* SiO2 (C2/c): PBEsol volume 15 Å³/atom [measured: volume 17.22 Å³/atom (diffraction)]
* TaSbS5 (I4mm, #107): PBE volume 35 Å³/atom
* ordered Sn0.75Ge0.25Te (R3m, #160), -2.4% uniaxial strain along [11-20]: PET-MAD-S 1.6 (machine-learned potential) volume 32 Å³/atom
* RuNi3Si8 (R-3m, #166): GFN1-xTB (tight binding) volume 15 Å³/atom
* MoTaTe4 (P-6m2, #187): rev-vdW-DF2 volume 26 Å³/atom
* tetragonal BiOCl (P4/nmm): MACE-MPA-0 (machine-learned potential) (remark: doubtful: it relaxed to a cell whose proportions differ from the given one's by over 8%) volume 20 Å³/atom [measured: volume 18.49 Å³/atom (293 K, diffraction)]
* YBaCuFeO5 (P4mm), +1.5% uniaxial strain along [001]: MACE-MPA-0 (machine-learned potential) (remark: doubtful: it relaxed to a cell whose proportions differ from the given one's by over 8%) volume 14 Å³/atom
* Sn2GePb (Pmm2, #25): PBEsol volume 33 Å³/atom
* WMo3Se8 (P-6m2), +1% biaxial strain in the (0001) plane: GFN1-xTB (tight binding) (remark: doubtful: it relaxed to a cell whose proportions differ from the given one's by over 8%) volume 20 Å³/atom
* Pd8Pb3Si (P-6m2, #187): SevenNet-0 (machine-learned potential) volume 18 Å³/atom
* InAu2As2P (P3m1, #156): PBEsol volume 24 Å³/atom
* ordered In0.5Ga0.5N (P3m1, #156), -1.5% biaxial strain in the (11-20) plane: PBE volume 14 Å³/atom
* SrAg2Hg (Cmcm, #63), +3.6% uniaxial strain along [001]: PBE volume 26 Å³/atom
* wurtzite InP: PBE volume 26 Å³/atom [measured: InP (F-43m): volume 25.41 Å³/atom (diffraction)]
* Bi2O3 (Fd-3m, #227): SevenNet-l3i5+D3(BJ) (machine-learned potential) volume 17 Å³/atom [measured: Bi2O3 (P-421c): volume 16.88 Å³/atom (diffraction)]
* BiNiO3 (R3c, #161): PBEsol volume 11 Å³/atom